LiAgZnSiSe4 [I-4] / DFT (PBEsol) / elastic tensor component C13: 39.10 GPa / elastic tensor component C33: 68.46 GPa / elastic tensor component C44: 19.17 GPa / Poisson's ratio (Voigt–Reuss–Hill average): 0.339 / longitudinal acoustic velocity (polycrystalline average): 3.919 km/s / transverse elastic wave velocity in the polycrystal: 1.936 km/s
Ru2CuAl [P4/mmm, no. 123], constrained to the Pt2CuAl lattice / DFT (PBEsol) / DOS within ~0.2 eV of EF: 1.123 states/eV per atom / Fermi velocity averaged over the Fermi surface: 3.262 10⁵ m/s
V7Ge [Pm-3, no. 200] / DFT (PBEsol) / Poisson's ratio (Voigt–Reuss–Hill average): 0.304 / longitudinal acoustic velocity (polycrystalline average): 6.800 km/s / transverse elastic wave velocity in the polycrystal: 3.606 km/s / Debye temperature from elastic wave velocities: 509.9 K
Pb3SnO6 [R-3], +2% uniaxial strain along [11-20] / HSE06 hybrid DFT / computed band-gap energy: 1.6 eV
YBC [P-6m2] / BEEF-vdW / DOS within ~0.4 eV of EF: 0.134 states/eV per atom
LaYGa2In2 [P-3m1, no. 164] / DFT (PBEsol) / elastic tensor component C33: 50.55 GPa / elastic tensor component C44: 60.36 GPa / direction-averaged Drude plasma frequency: 4.141 eV / ħω_p,ab: 3.813 eV / Drude plasma energy ħω_p along the c axis: 4.731 eV / orientationally averaged ρλ figure of merit: 16.98 10⁻¹⁶ Ω m²
AgIn [Cmcm, no. 63] / HISS+SOC (remark: doubtful) / Fermi velocity averaged over the Fermi surface: 12.92 10⁵ m/s
HgTlInSnI4 [Cm] / BLYP (remark: doubtful: it relaxed to a cell whose proportions differ from the given one's by over 8%) / volume per atom: 51 Å3/atom
YAuO2 [R-3m, no. 166] / WC / formation energy: -2.3 eV atom⁻¹
AgLi2PS4 [I-42m, no. 121], [100], [001] shear strain component = +6.75% / DFT (PBEsol) / frequency of the lowest Γ-point optical mode (negative values denote imaginary frequencies): 50.66 cm⁻¹
KTe [Pbam, no. 55], -2.4% (001) biaxial strain / r²SCAN+D3(BJ) / energy relative to the unstrained structure: 4.849 meV per atom / mean in-plane stress σ∥ (positive = tensile): -0.971 GPa
Co3PtGeSi3 [R3, no. 146] / r2SCAN meta-GGA / DOS within ~0.2 eV of EF: 0.441 states/eV per atom
2H β-CuCNS, [0001], [1-100] shear strain component = +3.6% / DFT (PBEsol) / computed lowest direct bandgap: 2.265 eV; vs experiment: CuCNS (rhombohedral beta-CuCNS, R3m): smallest direct gap 3.84 eV (film, UV-vis absorption)
Hf3ZnCd2Ga6 [C2/m, no. 12] / PET-OMat-S (machine-learned potential) / formation energy: -0.3 eV atom⁻¹
PbCd3S4 [Cm, no. 8], +2% (100) biaxial strain / r2SCAN meta-GGA (remark: without LO-TO splitting) / highest Γ-point phonon frequency: 300 cm⁻¹
CsNa2Sc3Se6 [Cm] / r2SCAN meta-GGA / average distance from the Cs site to its 6 nearest neighbors: 3.321 Å
Zr2WMo [P4mm] / r2SCAN meta-GGA / DOS within ~0.2 eV of EF: 0.961 states/eV per atom / direction-averaged Drude plasma frequency: 4.992 eV / ħω_p,ab: 5.382 eV / Drude plasma energy ħω_p along the c axis: 4.103 eV / orientationally averaged ρλ figure of merit: 9.458 10⁻¹⁶ Ω m² / ρλ perpendicular to the c-axis: 8.061 10⁻¹⁶ Ω m²
Ag4Ni [C2/m] / HSE06 hybrid DFT (remark: doubtful) / spin polarisation near the Fermi level: -4.11 % / maximum atom-resolved spin moment: 1.022 μ_B
NaK2AlF6 [Fm-3m, no. 225] / r2SCAN meta-GGA / crystal density: 3.044 g cm⁻³ / mean NN distance: 2.065 Å / a: 8.084 Å / average distance from the K site to its 3 nearest neighbors: 2.866 Å; vs experiment: density 2.99 g/cm³ (elpasolite, given as specific gravity), a = 8.116 Å (diffraction)
Ru2Si [Fm-3m] / CHGNet 0.3.0 (machine-learned potential) / frequency of the lowest Γ-point optical mode (negative values denote imaginary frequencies): 140.2 cm⁻¹
ScLiO2 [R-3m, no. 166] / HSE06 hybrid DFT / computed lowest direct bandgap: 5.282 eV
Sn4O5 [I4/m] / DFT (PBEsol) / crystal density: 6.444 g cm⁻³ / mean NN distance: 2.227 Å / a: 7.937 Å / unit-cell edge length c: 4.539 Å / d_avg (O site to first-shell neighbours): 2.364 Å
ordered Al0.5Ga0.5N [P4/mmm, no. 123], SL with (m, n) = (3, 3) / r2SCAN meta-GGA / directionally averaged lattice thermal conductivity κL at 300 K: 16.42 W m⁻¹ K⁻¹ / κ_lat ⊥ c at 300 K: 17.96 W m⁻¹ K⁻¹ / c-axis κ_lat at 300 K: 13.33 W m⁻¹ K⁻¹ / directionally averaged lattice thermal conductivity at 300 K without isotope scattering: 16.50 W m⁻¹ K⁻¹
InGaAsSb [P3m1] / DFT (PBEsol) / DOS within ~0.2 eV of EF: 0.119 states/eV per atom